Simulation summary

Calculations on In$_{2}$TeS in #31 with GGA-PBEsol (remark: doubtful: it relaxed to a cell whose proportions differ from the given one's by over 8%) yield a cell volume per atom of 27 Å³/atom. Calculations on AgZnVO$_{4}$ in #82 (+0.8% equibiaxial strain in (100)) with HISS yield a cell volume per atom of 16 Å³/atom. With r²SCAN, we obtain for SbNO in #9 a cell volume per atom of 20 Å³/atom. Calculations on WInO$_{4}$ in #65 (+3% equibiaxial strain in (001)) with TPSS yield a cell volume per atom of 13 Å³/atom. Calculations on RbKMgH$_{4}$ in #107 (pressurized to 15 GPa) with r2SCAN+D3(BJ) yield a cell volume per atom of 12 Å³/atom. Calculations on AlB3N4 in Pm (-0.5% uniaxial strain along [001]) with rev-vdW-DF2 yield a cell volume per atom of 8 Å³/atom. With EAM (force field), we obtain for Ag$_{5}$Cu in #123 a cell volume per atom of 16 Å³/atom. Calculations on Nb5Zn in P-62m with HSE yield a cell volume per atom of 18 Å³/atom. With TM, we obtain for RbFeO$_{6}$Cl in #149 a cell volume per atom of 14 Å³/atom. With r²SCAN, we obtain for Rb2Hg2TeSe in C2/m a cell volume per atom of 44 Å³/atom. Calculations on SnSe in #42 with rev-vdW-DF2 yield a cell volume per atom of 29 Å³/atom. In the lab, SnSe (Fm-3m) shows a volume of 27.27 Å³/atom (diffraction). Calculations on IrRh3Cu in Cm with PET-OMat-S (machine-learned potential) yield a cell volume per atom of 14 Å³/atom. Calculations on Sr$_{3}$MgN in #221 with HSE yield a cell volume per atom of 31 Å³/atom. Calculations on PbGe$_{2}$Te$_{3}$ in #8 (+1% equibiaxial strain in (001)) with r²SCAN yield a cell volume per atom of 32 Å³/atom. With r²SCAN, we obtain for Nb4Au in Fmmm a cell volume per atom of 18 Å³/atom. With PET-OMat-S+D3(BJ) (machine-learned potential), we obtain for SnSeS in #24 (remark: doubtful: it relaxed to a cell whose proportions differ from the given one's by over 8%) a cell volume per atom of 28 Å³/atom. Calculations on SrCuGe in #109 with HSE yield a cell volume per atom of 23 Å³/atom. Calculations on Ca$_{4}$N$_{2}$ClI in #187 with r²SCAN yield a cell volume per atom of 21 Å³/atom. Calculations on Mg3Zn2Se5 in I-4m2 (+3% uniaxial strain along [110]) with TM yield a cell volume per atom of 25 Å³/atom. Calculations on AlNbO$_{4}$ in #119 (+2% equibiaxial strain in (001)) with SCAN yield a cell volume per atom of 12 Å³/atom. With r²SCAN, we obtain for GdAgO$_{2}$ in #166 a cell volume per atom of 17 Å³/atom. With HSE, we obtain for CrGaV$_{2}$O$_{8}$ in #12 a cell volume per atom of 12 Å³/atom. Calculations on Na$_{2}$HfZr$_{3}$N$_{6}$ in #8 with r²SCAN yield a cell volume per atom of 13 Å³/atom. Calculations on Nb$_{3}$RuN$_{4}$ in #164 with r²SCAN yield a cell volume per atom of 11 Å³/atom.